Computed values

At the MACE-MPA-0 (machine-learned potential) level, damiaoite (PtIn2) shows a volume of 23 Å³ per atom. Experimentally, it has a volume of 21.48 Å³/atom (diffraction). According to MACE-MPA-0 (machine-learned potential), FeCu2Ga4 (I4/mmm) (-1% biaxial strain in the (100) plane) has a lowest optical phonon at the zone centre (negative if imaginary) of 34.34 cm⁻¹. At the r2SCAN level, Cd4 S3 Se1 (P-4m2) shows a static permittivity of 9. At the PBEsol level, In1 Ir2 Zr1 (P4/mmm) shows a density of states within about 0.2 eV of the Fermi level of 0.364 states/eV per atom, a shear modulus (Hill average) of 81.32 GPa, a Young's modulus (Hill average) of 216.4 GPa, an elastic constant C11 of 285.1 GPa, an elastic constant C12 of 167.8 GPa and an elastic constant C13 of 169.6 GPa. At the PBEsol level, Ge1 Ti1 Zr1 (Ima2) shows a density of states within about 0.2 eV of the Fermi level of 0.553 states/eV per atom, a shear modulus (Hill average) of 89.05 GPa, a Young's modulus (Hill average) of 218.0 GPa, a Drude plasma energy (mean over directions) of 3.222 eV, a resistivity times mean free path, ρλ (mean over directions) of 18.22 10⁻¹⁶ Ω m² and a Poisson's ratio (Hill average) of 0.224. At the r2SCAN level, AgSnF6 (P-1) shows a volume of 15 Å³ per atom. Experimentally, AgSnF6 (P-1) has a volume of 14.73 Å³/atom (diffraction). According to PET-MAD-S 1.6 (machine-learned potential), Cu2 Sr1 Te2 (I4/mmm) (remark: without LO-TO splitting) has a top optical phonon of 144 cm⁻¹. At the MGGAC level, Cs3 H4 K1 Pt2 (P-4m2) (at the lattice parameters of KRb3Pt2H4) shows a calculated band gap of 2.0 eV. According to PBEsol, Hf2 N2 Se1 (P6_3/mmc) has a bulk modulus of 169 GPa. At the MACE-MPA-0 (machine-learned potential) level, Ge4 Ni2 Ti1 Zr1 (P4mm) (pressurized to 5 GPa) shows a volume of 15 Å³ per atom. According to r2SCAN, Al6 Ru1 Zn2 (P-62m) has a density of states within about 0.2 eV of the Fermi level of 0.356 states/eV per atom. At the PBEsol level, K2SeS (P63mc) (+4.5% biaxial strain in the (0001) plane) (remark: doubtful) shows a mean electronic relative permittivity of 3.847 and a long-wavelength refractive index (mean over directions) of 1.962. According to PBEsol, F6 Na1 Rb2 Tl1 (R-3) ((0001)-plane biaxial strain: -2.25%, cell clamped out of plane) (remark: without LO-TO splitting) has a top optical phonon of 488 cm⁻¹. According to HISS, Pb1 S2 Se2 Sn2 Zn1 (P2/m) has a calculated band gap of 0.0 eV. At the r2SCAN+SOC level, Cl2 K3 N4 Na1 (Cm) shows a calculated band gap of 0.0 eV. According to HSE06, Ba2 S2 Se2 V1 (I4/mmm) has a calculated band gap of 0.0 eV. At the TASK level, chalcopyrite CuAlS2 shows a calculated band gap of 2.8 eV. Experiment gives it a band gap of 3.6 eV (direct). According to HSE06, zinc-blende AlSb has a calculated smallest direct gap of 2.243 eV. Measurements on AlSb (F-43m) find a smallest direct gap of 2.3 eV (300 K). At the PET-OMAD-S (machine-learned potential) level, Hf1 S4 Sr2 (Pbam) shows a bulk modulus of 57 GPa. At the r2SCAN level, Mg1 S1 (R3m) shows a shear modulus (Hill average) of 21.28 GPa, a Young's modulus (Hill average) of 57.18 GPa, an elastic constant C11 of 92.69 GPa, an elastic constant C12 of 50.55 GPa and an elastic constant C13 of 41.96 GPa. According to LDA+SOC, H4 Pt1 Sr2 (I4/mmm) ((001) in-plane biaxial strain of +2%) has an energy relative to the unstrained cell of 3.499 meV/atom and a mean in-plane stress, positive in tension of 2.024 GPa. At the r2SCAN level, Fe1 Li1 Nb1 Sn1 (F-43m) shows a calculated band gap of 0.8 eV. According to HSE06, Ca3 F8 Hg1 (Pm-3m) (remark: doubtful: it includes the strain energy of another functional's geometry) has an energy of mixing from CaF2 and HgF2 in the Fm-3m structure of 1.131 meV/atom. According to EAM (force field), Pt3 Ta1 (P4/mmm) (remark: doubtful: it relaxed to a cell whose proportions differ from the given one's by over 8%) has a lowest optical phonon at the zone centre (negative if imaginary) of 57.54 cm⁻¹.